Formula, Symmetry, System, Functional, Remark, Result, experiment
InTe, -, sheet, PBE, -, ionisation energy 5.42 eV, -
trigonal Al2LuScO6, "P-3m1, trigonal", -, PBE, -, E_form -3.30 eV/atom, -
NbWS2Se2, P-6m2, +3% uniaxial strain along [0001], PBE+D3(BJ), -, volume 19.7 Å^3/atom, -
monoclinic Ge3Sb2Se3Te3, "C2/m, monoclinic", -, PBE, -, E_form -0.09 eV/atom, -
MoSeTe, P-6m2, -, rev-vdW-DF2, -, isotropic shear modulus μ (Hill approximation) 33.43 GPa; Hill-averaged Young's modulus 80.47 GPa; C11 151.4 GPa; C12 35.87 GPa; C13 12.41 GPa, -
rhombohedral GaInPSb, "R3m, rhombohedral", -, PET-OMat-S (machine-learned potential), -, volume 28.4 Å^3/atom, -
rhombohedral GeHfCSn, "R3m, rhombohedral", at p = 1 GPa, PET-OMat-S (machine-learned potential), -, volume 20.9 Å^3/atom, -
SnGe3Se4, Cc, -, PBE, -, direction-averaged hole mass mh (harmonic mean) 0.472 mₑ, -
monoclinic InScO3, "C2/m, monoclinic", cell parameters taken from ScGaO3, RPBE, -, CBM effective mass 0.41 mₑ, -
monoclinic In2Mg2O5, "C2/m, monoclinic", -, SevenNet-l3i5+D3(BJ) (machine-learned potential), -, E_form -2.07 eV/atom, -
monoclinic Al6N5P, "Cm, monoclinic", -, PBE, -, E_form -1.08 eV/atom, -
rhombohedral AlBNAs, "R3m, rhombohedral", (10-10) plane strained biaxially by -1.5%, PET-OMat-S (machine-learned potential), -, volume 12.4 Å^3/atom, -
monoclinic P4S5, "P21/m, monoclinic", at p = 2 GPa, r²SCAN+D3(BJ), -, first-shell P bond distance (max.) 2.281 Å; volume change -9.309 %, -
orthorhombic TiZrHfN3, "Imm2, orthorhombic", (001) plane strained biaxially by +1.5%, rev-vdW-DF2, -, volume 11.4 Å^3/atom, -
monoclinic GeSn2N4, "P21/m, monoclinic", -, PBEsol, doubtful, direction-averaged hole mass mh (harmonic mean) 4.349 mₑ, -
δ-TiN, -, under +4.5% shear between [001] and [110], PET-MAD-S 1.6 (machine-learned potential), -, minimum optical phonon frequency ω_min at the Γ point (imaginary modes negative) 534.9 cm-1, -
monoclinic GaInS3, "C2/m, monoclinic", -, PBEsol, -, volume 21.0 Å^3/atom, -
trigonal ordered GaTe0.5Se0.5, "P3m1, trigonal", (0001) plane strained biaxially by +1.6%, LDA, -, energy relative to the unstrained structure 3.763 meV/atom; average in-plane stress (tensile positive) 1.448 GPa, -
Ag3CuAl8, C222, "+1.6% biaxial strain in the (001) plane, other dimensions held", EAM (force field), -, energy relative to the unstrained structure 4.589 meV/atom; average in-plane stress (tensile positive) 2.453 GPa, -
monoclinic Cd4P6ICl, "C2, monoclinic", (010) plane strained biaxially by +1.6%, r2SCAN, -, first-shell P bond distance (max.) 2.206 Å; strain perpendicular to the (010) plane -1.298 %, -
orthorhombic Ga4NP2As, "Amm2, orthorhombic", at p = 8 GPa, PBEsol, -, volume 17.0 Å^3/atom, -
Pb2LaNbO6, Fm-3m, -, PBEsol, without LO-TO splitting, maximum zone-center phonon frequency (no LO-TO splitting) 828 cm-1, -
tetragonal NbAs, "I41md, tetragonal", -1.5% strain applied along the [100] axis, PBEsol, -, energy relative to the unstrained structure 2.084 meV/atom; uniaxial stress σ (positive in tension) -2.664 GPa, -
berlinite (AlPO4), -, +1.5% strain applied along the [11-20] axis, CHGNet 0.3.0 (machine-learned potential), -, volume 14.2 Å^3/atom, unstrained AlPO4 (P3121): volume = 12.89 Å³/atom (diffraction)
cubic LaCo3B, "Pm-3m, cubic", -, MACE-MPA-0 (machine-learned potential), -, volume 13.3 Å^3/atom, -
tetragonal NbFeBa2O6, "P4/mmm, tetragonal", magnetic ordering: ferromagnetic, r2SCAN, -, magnetic moment 0.48 μB per atom, -
orthorhombic CdCaPCl, "Pmm2, orthorhombic", -, PBE, -, E_form -0.99 eV/atom, -
trigonal ordered ZnSe0.5Te0.5, "P3m1, trigonal", at p = 4 GPa, MACE-MPA-0 (machine-learned potential), without LO-TO splitting, maximum zone-center phonon frequency (no LO-TO splitting) 220 cm-1, -
tetragonal Ni5PdFeCo, "P4/mmm, tetragonal", -, PW91, -, magnetic moment 1.03 μB per atom, -
monoclinic AlIn3Cu4O8, "C2/m, monoclinic", (001) plane strained biaxially by +1.5%, PBEsol, -, CBM effective mass 0.49 mₑ, -
orthorhombic CoRuMoTa, "Pmmm, orthorhombic", -, TPSS, -, DOS near EF (about ±0.2 eV) 1.010 states/eV per atom; Fermi-surface average of vF 4.568 10⁵ m/s, -
Nb2CN, P4/nmm, "+4.5% uniaxial strain along [001], other dimensions held", PBE, -, average distance from each atom to its closest neighbor 2.220 Å; shortest N–neighbor distance in the first coordination shell 2.226 Å; first-shell N bond distance (max.) 2.485 Å, -